Simulation summary

At the RPBE level, Cu2ZnSnS4 (I-42m) (+0.8% biaxial strain in the (100) plane) shows a cell volume per atom of 22 Å3/atom. In the lab, unstrained Cu2ZnSnS4 (I-4) shows a volume of 20.02 Å³/atom (293 K, diffraction).
According to GGA-PBEsol, ordered Hf0.5Ti0.5N (P4/nmm) (remark: doubtful: it includes the strain energy of another functional's geometry) has a ΔH_f of -1.9 eV per atom.
According to GGA-PBE, VRuSb (F-43m) (on the lattice of NbRuSb) has a B_0 of 116 GPa.
According to PET-OMat-S (machine-learned potential), ordered Ta0.5Nb0.5Ru (P4/mmm) ((001) biaxial strain, ε_∥ = -3.6%, ε_⊥ = 0) has an E(ε) − E(0) of 70.75 meV/atom and a half-trace of the in-plane stress tensor (compression negative) of -21.00 GPa.
At the PBE+D3(BJ) level, Ga2AlAs3 (P63mc) shows a calculated VBM–CBM gap of 0.7 eV.
At the RPBE level, BaCdSbF (P4/nmm) shows a cell volume per atom of 28 Å3/atom. In experiments on it, the volume is 25.53 Å³/atom (200 K, diffraction).
At the r²SCAN level, WMoIrCoCu4 (Amm2) shows an a-axis length of 4.266 angstrom, a lattice parameter b of 5.212 angstrom, a unit-cell parameter c of 9.299 angstrom, a D_calc of 12.61 g/cc, a mean distance to the closest neighbouring atom of 2.486 angstrom and a shortest Mo–neighbor distance in the first coordination shell of 2.477 angstrom.
At the r²SCAN level, SnBiSbSe4 (R3m) (under uniaxial strain of +2% in the [0001] direction, other dimensions fixed) shows a calculated VBM–CBM gap of 0.0 eV.